Tl4MnSnF12 (R-3m), +1% biaxial strain in the (0001) plane, other dimensions held / GGA-PBEsol / directionally averaged hole effective mass (harmonic mean) 2.593 m_e / largest single-site spin moment (m_max) 2.682 μ_B / strain energy Es -0.186 meV atom⁻¹ / average in-plane normal stress (+ tensile, − compressive) 0.462 GPa
cubic GaCo3 (Pm-3m, cubic) / WC / magnetization M 0.98 μB/atom
tetragonal Bi2Sc4PSe (P4/mmm, tetragonal) / HSE06 / electronic DOS in a window of about ±0.2 eV centered on the Fermi energy 0.241 states/eV per atom / G_VRH 48.41 GPa / Young's modulus (Voigt–Reuss–Hill average) 120.3 GPa / second-order elastic constant C11 176.8 GPa / second-order elastic constant C12 27.85 GPa / second-order elastic constant C13 29.23 GPa
cubic perovskite URbO3 / HSE06 / E_form -3.14 eV/atom; vs experiment: formation enthalpy -1521 kJ/mol (298.15 K, solution calorimetry)
Nb3Rh (Cmcm) / GGA-PBEsol / atomic volume 16.4 Å3/atom; vs experiment: Nb3Rh (Pm-3n): volume 16.73 Å³/atom (diffraction)
rhombohedral LuGaO3 (R3m, rhombohedral) / GGA-PBEsol / E_form -2.38 eV/atom
orthorhombic PtCo2 (Cmcm, orthorhombic), uniaxial strain ∥ [100]: -2.4% / GGA-PBEsol / a 7.666 Å / unit cell dimension b 4.502 Å / cell length c 4.175 Å / D_calc 14.43 g/cm3 / mean nearest-neighbor separation 2.521 Å / shortest Co–X distance (X in the first shell) 2.521 Å
trigonal LiRbGeF6 (P312, trigonal), biaxial ε∥ = +3%, (11-20) plane / HSE06 / computed E_gap 8.50 eV
monoclinic AlLiSiGeO6 (P2, monoclinic), biaxial ε∥ = -0.5%, (010) plane / PET-OMat-S (machine-learned potential) / strain energy Es 0.267 meV atom⁻¹ / average in-plane normal stress (+ tensile, − compressive) -0.577 GPa
tetragonal Cu2O (P42/mnm, tetragonal) / GGA-PBEsol / atomic volume 11.1 Å3/atom; vs experiment: Cu2O (Pn-3m): volume 12.96 Å³/atom (diffraction)
BiOI, ultrathin sheet / HSE06@PBE / conduction band minimum below the vacuum level 4.54 eV
tetragonal BaC4O4 (I41/amd, tetragonal) / GGA-PBEsol / atomic volume 16.9 Å3/atom; vs experiment: BaC4O4 (I4/mcm): volume 13.94 Å³/atom (diffraction)
tetragonal Bi4Ge3O12 (I4/mmm, tetragonal) / HSE06+D3(BJ) / computed Eg (direct) 3.398 eV / median optical transition energy E_med 7.963 eV; vs experiment: Bi4Ge3O12 (eulytite, I-43d): band gap 4.1 eV (298 K, approximate)
monoclinic CrTlIO6 (C2, monoclinic), ↑↑ spin arrangement / r²SCAN / computed E_gap 0.52 eV
hexagonal CuTa6P2 (P-62m, hexagonal) / HSE06 / E_form -0.42 eV/atom
Cu4MnTe4 (I-42m) / AM05 / magnetization M 0.38 μB/atom
tetragonal Au4NbCa3 (P4/mmm, tetragonal) / GGA-PBEsol / electronic DOS in a window of about ±0.2 eV centered on the Fermi energy 0.820 states/eV per atom / G_VRH 19.74 GPa / Young's modulus (Voigt–Reuss–Hill average) 54.43 GPa / second-order elastic constant C11 82.54 GPa / second-order elastic constant C12 73.55 GPa / second-order elastic constant C13 63.20 GPa
Ce2CuRuSi2 (P-4m2), +1.5% biaxial strain in the (001) plane, other dimensions held / r²SCAN / electronic DOS in a window of about ±0.2 eV centered on the Fermi energy 1.407 states/eV per atom / spin polarisation in the vicinity of the Fermi level 60.69 % / largest single-site spin moment (m_max) 0.960 μ_B
tetragonal Ga4Si2TeSe (I-4, tetragonal), pressurized to 4 GPa / r²SCAN / atomic volume 23.1 Å3/atom
FeMn3Ni3 (R3m), +0.8% uniaxial strain along [0001] / r²SCAN / a 2.438 Å / cell length c 42.42 Å / D_calc 9.051 g/cm3 / mean nearest-neighbor separation 2.399 Å / shortest Fe–X distance (X in the first shell) 2.356 Å / longest Fe bond length in the first coordination shell 2.508 Å
orthorhombic HfMn2TeO8 (Cmmm, orthorhombic), nonmagnetic calculation / optB86b-vdW+U / computed E_gap 0.00 eV
rhombohedral NaClF6 (R-3, rhombohedral) / PET-MAD-S 1.6+D3(BJ) (machine-learned potential) (remark: without LO-TO splitting) / highest Γ-point phonon frequency 570 cm-1
monoclinic CuGe2Bi3 (Cc, monoclinic), pressurized to 1 GPa / r²SCAN / atomic volume 30.2 Å3/atom
CsMnVF6 (P312) / GGA-PBEsol / computed E_gap 0.00 eV
tetragonal MgPb4S3Se2 (I4mm, tetragonal) / HSE06 (remark: doubtful: the cell's symmetry or starting geometry may have kept it from a lower structure) / computed Eg (direct) 1.201 eV
CuZnF5 (C2/m) / SevenNet-0 (machine-learned potential) / G_VRH 21.58 GPa / Young's modulus (Voigt–Reuss–Hill average) 56.13 GPa / Poisson's ratio from the Hill-averaged bulk and shear moduli 0.300 / speed of sound (longitudinal, polycrystalline) 4.239 km s⁻¹ / polycrystalline transverse sound velocity 2.265 km s⁻¹ / θD from elastic constants 323.5 K
monoclinic SnSr2O4 (P21/c, monoclinic), uniaxial strain ∥ [010]: -0.8% / r²SCAN / computed Eg (direct) 3.055 eV; vs experiment: unstrained SnSr2O4 (Cmce): optical gap 4.6 eV (roughly, at an unstated temperature, by optical absorption)
tetragonal MgSr4S5 (I4/mmm, tetragonal) / r²SCAN / directionally averaged hole effective mass (harmonic mean) 0.691 m_e / G_VRH 35.98 GPa / Young's modulus (Voigt–Reuss–Hill average) 88.38 GPa / second-order elastic constant C11 98.00 GPa / second-order elastic constant C12 40.63 GPa
tetragonal Ga2Pd9Ta (P4/mmm, tetragonal) / r²SCAN / a 3.908 Å / cell length c 11.68 Å / D_calc 11.90 g/cm3 / mean nearest-neighbor separation 2.727 Å
tetragonal Sn2InCo4Sb (I4/mmm, tetragonal) / PBEsol+DMFT / computed E_gap 0.00 eV
La4PS7 (P-4m2) / r²SCAN / D_calc 4.934 g/cm3 / mean nearest-neighbor separation 2.904 Å / a 4.014 Å / cell length c 16.94 Å / mean bond length between the P site and its 8 nearest neighbours 2.987 Å
monoclinic C5H12N2S (P21/c, monoclinic) / rVV10 / directionally averaged hole effective mass (harmonic mean) 3.098 m_e